Simulation summary

Fe$_{3}$Sn (P6$_{3}$/mmc, hexagonal), ferromagnetic order | PBEsol | net moment: 1.64 μB per atom [experiment: Fe3Sn (P63/mmc): net moment = 1.7 μB/atom (at 2 K, by SQUID magnetometry, on a single crystal)]
LaH$_{2}$F (P6/mmm, hexagonal), uniaxial strain ∥ [11-20]: -1% | PW91 | energy relative to the unstrained cell: 0.668 meV/atom | uniaxial stress, positive in tension: -0.970 GPa
LiCuS (P6$_{3}$/mmc, hexagonal), (0001) in-plane biaxial strain of +3%, no out-of-plane cell relaxation | PBE (remark: doubtful) | mean electronic relative permittivity: 9.677 | long-wavelength refractive index (mean over directions): 3.111
ordered ZrS$_{0.5}$Se$_{1.5}$ (P3m1, trigonal) | LDA | volume: 22.9 Å³ per atom
ZnSe (P4/nmm, tetragonal) | PBEsol+D3(BJ)-ATM | lowest optical phonon at the zone centre (negative if imaginary): 79.97 cm⁻¹
NbMnB (P-62m) | PET-OMat-S (machine-learned potential) | volume: 11.2 Å³ per atom
Ta$_{2}$V$_{3}$C$_{5}$ (P-6m2, hexagonal) | PBEsol | density: 9.555 g/cm³ | mean distance to the nearest neighbour: 2.138 Å | lattice constant a: 2.912 Å | lattice constant c: 13.60 Å | mean distance from the V site to its 6 nearest neighbours: 2.117 Å
PtCu$_{5}$Al$_{6}$ (Pmmm, orthorhombic) | rev-vdW-DF2 | computed band gap: 0.00 eV